Computed values

ordered GeS₀.₅Se₀.₅ (No. 11), isolated sheet, 3L
functional: rev-vdW-DF2
calculated electronic band gap: 1.13 eV
observed: bulk GeS0.5Se0.5 (alloy, Pnma): band gap = 1.38 eV (polarised absorption and photoreflectance)

low cristobalite (SiO₂), (001)-oriented surface, 5.3 Å thick film
functional: HSE06@PBE
calculated electronic band gap: 5.25 eV
observed: bulk SiO2 (phase not stated): band gap = 9.0 eV (300 K)

Ga3AlN4 (Cm)
functional: mBJ
calculated electronic band gap: 3.50 eV
observed: Al0.25Ga0.75N (alloy): optical gap = 4.2 eV (film, nanostructure, 10 K, approximate absorption edge, waveguide layer in GaN quantum dot heterostructure, photoluminescence excitation)

(110)-oriented Ba₂AgSb surface (No. 225), 11.6 Å thick film
functional: PBE0@PBE
calculated electronic band gap: 1.01 eV

LiAsSe2 (C2/m), (110) surface, 5.4 Å film
functional: LDA
calculated electronic band gap: 0.39 eV
observed: bulk LiAsSe2 (Cc): band gap = 1.06 eV (powder)

SnGe (Pmm2), (100) surface, 15.3 Å film, hydrogen-capped
functional: GGA-PBE
calculated electronic band gap: 0.00 eV

spinel MgIn₂S₄
functional: GGA-PBE
calculated electronic band gap: 1.86 eV

Ge₂Sb₂Te₅ (No. 8)
functional: optB88-vdW
remark: doubtful: the gap is so narrow that the bands may be crossed or inverted
calculated electronic band gap: 0.10 eV
observed: Ge2Sb2Te5 (phase not stated): optical gap = 0.5 eV (polycrystal, optical absorption)

Sn₃S₂Se₄ (No. 12), isolated sheet, 1-layer
functional: r2SCAN+D3(BJ)
calculated electronic band gap: 1.24 eV

(110)-oriented IrCuAl₂ surface (No. 123), 6.3 Å thick film
functional: GGA-PBEsol
calculated electronic band gap: 0.00 eV

Bi₃SbS₂TeSe₃ (No. 8)
functional: r2SCAN+D4
calculated electronic band gap: 0.52 eV

In₆Al₅GaP₁₀As₂ (No. 1)
functional: WC
calculated electronic band gap: 0.98 eV